Ba1 Mg1 P2 Sr1 [Cmc21] was studied in PBE0 (remark: without LO-TO splitting), where its maximum zone-center phonon frequency (no LO-TO splitting) equals 309 cm⁻¹.
Li5Ni [P-62m] (on the lattice of Li5Pd) was studied in HISS+SOC (remark: without LO-TO splitting), where its maximum zone-center phonon frequency (no LO-TO splitting) equals 415 cm⁻¹.
Mn3 N1 [P6322] was studied in HSE06 hybrid DFT (remark: not the ground state; doubtful; without LO-TO splitting), where its maximum zone-center phonon frequency (no LO-TO splitting) equals 466 cm⁻¹.
Hg2 Mg3 S1 Se4 [R3m] was studied in DFT (PBEsol) (remark: without LO-TO splitting), where its maximum zone-center phonon frequency (no LO-TO splitting) equals 350 cm⁻¹.
Within PET-OMat-S (machine-learned potential), Sr2CuZn [R3m] (on the lattice of Sr2PtZn) (remark: without LO-TO splitting) is found to have a maximum zone-center phonon frequency (no LO-TO splitting) of 153 cm⁻¹.
Fe3 Y2 Zn1 [R-3m] was studied in HSE06 hybrid DFT (remark: doubtful; without LO-TO splitting), where its maximum zone-center phonon frequency (no LO-TO splitting) equals 221 cm⁻¹.
Within optB88-vdW, Ga1 Ni1 Ta1 [F-43m] (remark: without LO-TO splitting) is found to have a maximum zone-center phonon frequency (no LO-TO splitting) of 264 cm⁻¹.
Pd1 Rh2 Zr1 [P4/mmm] was studied in DFT (PBEsol) (remark: without LO-TO splitting), where its maximum zone-center phonon frequency (no LO-TO splitting) equals 217 cm⁻¹.
Be1 H1 Sb1 Sr1 [P3m1] (under uniaxial strain of +1.5% in the [0001] direction) was studied in SOGGA11 (remark: without LO-TO splitting), where its maximum zone-center phonon frequency (no LO-TO splitting) equals 1420 cm⁻¹.
Be3 Hg1 Te4 [P-43m] ((110) in-plane biaxial strain of +1.5%) was studied in DFT (PBEsol) (remark: without LO-TO splitting), where its maximum zone-center phonon frequency (no LO-TO splitting) equals 469 cm⁻¹.
Within GFN1-xTB (tight binding), 3R-niobium(IV) sulfide (shear strain of +1.5% between the [11-20] and [1-100] directions) (remark: without LO-TO splitting) is found to have a maximum zone-center phonon frequency (no LO-TO splitting) of 344 cm⁻¹. When unstrained NbS2 (3-layer polytype, R3m) is measured, the highest zone-centre phonon is 450 cm⁻¹ (Raman spectroscopy).
Within DFT (PBEsol), H4 K4 Pd1 Pt1 [Cmmm] (remark: without LO-TO splitting) is found to have a maximum zone-center phonon frequency (no LO-TO splitting) of 1973 cm⁻¹.
Al1 N2 Nb1 [I41/amd] was studied in PET-OMat-S (machine-learned potential) (remark: without LO-TO splitting), where its maximum zone-center phonon frequency (no LO-TO splitting) equals 672 cm⁻¹.
Within DFT (PBEsol), Ga1 In4 P4 Sb1 [Imm2] (external pressure of 1.5 GPa) (remark: without LO-TO splitting) is found to have a maximum zone-center phonon frequency (no LO-TO splitting) of 334 cm⁻¹.
Within HSE06 hybrid DFT, Al1 Au2 In1 S2 Se2 [P1] (remark: without LO-TO splitting) is found to have a maximum zone-center phonon frequency (no LO-TO splitting) of 415 cm⁻¹.
Ge2 Sc1 Zr3 [P-4m2] was studied in DFT (PBEsol) (remark: without LO-TO splitting), where its maximum zone-center phonon frequency (no LO-TO splitting) equals 260 cm⁻¹.
Lu1 O2 Sc1 [R-3m] was studied in DFT (PBEsol) (remark: without LO-TO splitting), where its maximum zone-center phonon frequency (no LO-TO splitting) equals 647 cm⁻¹.
Within r2SCAN meta-GGA, HgZn2Te3 [P3m1] (+2.4% shear strain between [1-100] and [11-20]) (remark: without LO-TO splitting) is found to have a maximum zone-center phonon frequency (no LO-TO splitting) of 184 cm⁻¹.
Within r2SCAN meta-GGA, Bi1 Br5 I1 In1 Rb2 [P1] (remark: without LO-TO splitting) is found to have a maximum zone-center phonon frequency (no LO-TO splitting) of 147 cm⁻¹.
H2 I1 Na1 S1 [Pmma] was studied in DFT (PBEsol) (remark: without LO-TO splitting), where its maximum zone-center phonon frequency (no LO-TO splitting) equals 2392 cm⁻¹.
Al1 Au1 F6 [R-3] was studied in r2SCAN meta-GGA (remark: doubtful: the cells may be in different spin or electronic states, so their differences needn't come from the stated change; without LO-TO splitting), where its maximum zone-center phonon frequency (no LO-TO splitting) equals 593 cm⁻¹.
Within r2SCAN meta-GGA, Bi1 F6 K2 Rb1 [R3] (+3% (11-20) biaxial strain, out-of-plane dimension fixed) (remark: without LO-TO splitting) is found to have a maximum zone-center phonon frequency (no LO-TO splitting) of 415 cm⁻¹.
Al1 Bi1 O3 [P4mm] was studied in DFT (PBEsol) (remark: without LO-TO splitting), where its maximum zone-center phonon frequency (no LO-TO splitting) equals 681 cm⁻¹.
Within PET-OMat-S (machine-learned potential), α-elemental bismuth ((11-20) in-plane biaxial strain of +0.8%) (remark: without LO-TO splitting) is found to have a maximum zone-center phonon frequency (no LO-TO splitting) of 91 cm⁻¹. In the lab, unstrained Bi (rhombohedral, R-3m) shows a highest zone-centre phonon of 90 cm⁻¹ (single crystal, 300 K, Raman scattering).
Within DFT (PBEsol), Ba2 O5 Y2 [C2/m] (remark: without LO-TO splitting) is found to have a maximum zone-center phonon frequency (no LO-TO splitting) of 504 cm⁻¹.
C1 Ge4 Si1 [P3m1] (external pressure of 1.5 GPa) was studied in r2SCAN meta-GGA (remark: without LO-TO splitting), where its maximum zone-center phonon frequency (no LO-TO splitting) equals 654 cm⁻¹.
C6 Mo1 Nb1 Si4 [P3m1] was studied in DFT (PBEsol) (remark: without LO-TO splitting), where its maximum zone-center phonon frequency (no LO-TO splitting) equals 781 cm⁻¹.
3R-molybdenum(IV) sulfide (shear strain of +2.4% between the [1-100] and [0001] directions) was studied in DFT-LDA (remark: without LO-TO splitting), where its maximum zone-center phonon frequency (no LO-TO splitting) equals 470 cm⁻¹. Measurements on unstrained MoS2 (P63/mmc) find a highest zone-centre phonon of 470 cm⁻¹ (300 K, infrared reflectivity).
ZnI2 (zinc(II) iodide) [P-3m1] was studied in HSE06+D3 (remark: without LO-TO splitting), where its maximum zone-center phonon frequency (no LO-TO splitting) equals 160 cm⁻¹.
Ir1 Mn1 Nb1 Ru1 [F-43m] was studied in r2SCAN meta-GGA (remark: without LO-TO splitting), where its maximum zone-center phonon frequency (no LO-TO splitting) equals 235 cm⁻¹.
Al2 In6 O1 [Fm-3m] was studied in SevenNet-0 (machine-learned potential) (remark: without LO-TO splitting), where its maximum zone-center phonon frequency (no LO-TO splitting) equals 200 cm⁻¹.
Se4 Sn3 Zn1 [Amm2] was studied in r2SCAN meta-GGA (remark: without LO-TO splitting), where its maximum zone-center phonon frequency (no LO-TO splitting) equals 189 cm⁻¹.